r2SCAN meta-GGA run on RhNiTa2 (Pmm2), 1/1 superlattice finished: formation energy = -0.28 eV/atom
r2SCAN meta-GGA run on ordered PbSbO2I0.5Cl0.5 (Amm2) finished: formation energy = -1.35 eV/atom
RPA@r2SCAN run on 1T-GeS2 (P-3m1) finished: formation energy = -0.39 eV/atom [experimental value: GeS2 (P21/c): formation enthalpy -125 kJ/mol, or -0.431 eV per atom (at 298 K, by fluorine bomb calorimetry)]
mBEEF run on BiPt2CaSb (P21/m) (remark: doubtful: it includes the strain energy of another functional's geometry) finished: formation energy = -0.77 eV/atom